Simulation summary

monoclinic ordered Hf0.5Ti0.5S2 [#7] by PET-OMat-S (machine-learned potential) → bulk modulus B0 95 GPa
tetragonal YInV2O8 [#82] by DFT (PBEsol) → bulk modulus B0 157 GPa
trigonal MgHg3S3O [#156] by MACE-MPA-0 (machine-learned potential) → bulk modulus B0 55 GPa
orthorhombic ordered Ba0.5Sr0.5Zr0.5Ti0.5O3 [#47] by SevenNet-0 (machine-learned potential) → bulk modulus B0 160 GPa
orthorhombic TiTaRu2Al2 [#25] by PET-OMat-S (machine-learned potential) → bulk modulus B0 176 GPa
trigonal HfTi2N3 [#164] by SevenNet-l3i5 (machine-learned potential) → bulk modulus B0 264 GPa
In2Al2P3Sb [Amm2] by PET-OMAD-S (machine-learned potential) → bulk modulus B0 64 GPa
tetragonal ordered In0.5Ga0.5N [#115] by DFT (PBE) → bulk modulus B0 142 GPa
VGe2Sb [R3m] by DFT (LDA) → bulk modulus B0 72 GPa
VMo3Co4Si4 [P-43m] by PET-OMat-S (machine-learned potential) → bulk modulus B0 191 GPa
SrInAs [P3m1] by BLYP+D3 → bulk modulus B0 35 GPa
B2 ScAl [Pm-3m] by DFT (r2SCAN) → bulk modulus B0 82 GPa
cubic ordered Sn0.375Si0.125Ge0.5 [#215] by DFT (PBE) → bulk modulus B0 51 GPa
rock-salt zirconium nitride by DFT (r2SCAN) → bulk modulus B0 264 GPa; vs measured: bulk modulus = 249 GPa (cubic rocksalt)
Hg4Te3Se [P-43m] by PET-MAD-S 1.6+D3(BJ) (machine-learned potential) → bulk modulus B0 42 GPa
triclinic Li2CuMo2O8 [#2] by DFT (PBE) → bulk modulus B0 51 GPa
Sn [I4/mmm] by GFN1-xTB (tight binding) → bulk modulus B0 53 GPa; vs measured: Sn (I41/amd): bulk modulus = 52.9 GPa
monoclinic GePbSi2C3Sn [#8] by PET-OMAD-S (machine-learned potential) → bulk modulus B0 122 GPa
B1 indium nitride by DFT (r2SCAN) → bulk modulus B0 186 GPa; vs measured: bulk modulus = 170 GPa
monoclinic Bi2Sb4Se6Te3 [#12] by PET-OMat-S+D3(BJ) (machine-learned potential) → bulk modulus B0 35 GPa
rhombohedral NaCoOTe [#160] by SevenNet-l3i5 (machine-learned potential) → bulk modulus B0 52 GPa
triclinic ordered AlSb0.6P0.2As0.2 [#1] by MACE-MPA-0 (machine-learned potential) → bulk modulus B0 61 GPa
monoclinic ordered In0.5Ga0.5Se [#6] by SevenNet-l3i5+D3(BJ) (machine-learned potential) → bulk modulus B0 29 GPa
monoclinic Ga4Al4N2As5P [#8] by GFN1-xTB (tight binding) → bulk modulus B0 64 GPa
monoclinic ordered GaTe0.25Se0.5S0.25 [#8] by MACE-MPA-0+D3(BJ) (machine-learned potential) → bulk modulus B0 32 GPa
orthorhombic Hg2ZnTe3 [#44] by PBE+D3 → bulk modulus B0 44 GPa
antiperovskite Sc3InC [#221] by SevenNet-l3i5 (machine-learned potential) → bulk modulus B0 88 GPa
cubic Sn3PbS4 [#221] by DFT (LDA) → bulk modulus B0 67 GPa
monoclinic NaGaSiGeO6 [#5] by MACE-MPA-0 (machine-learned potential) → bulk modulus B0 101 GPa
orthorhombic ordered Sc0.5In0.5N [#59] by PET-MAD-S 1.6 (machine-learned potential) → bulk modulus B0 192 GPa
K4BrCl3 [Im-3m] by PET-OMat-S (machine-learned potential) → bulk modulus B0 18 GPa
MgCdIn4O8 [F-43m] by DFT (PBEsol) → bulk modulus B0 140 GPa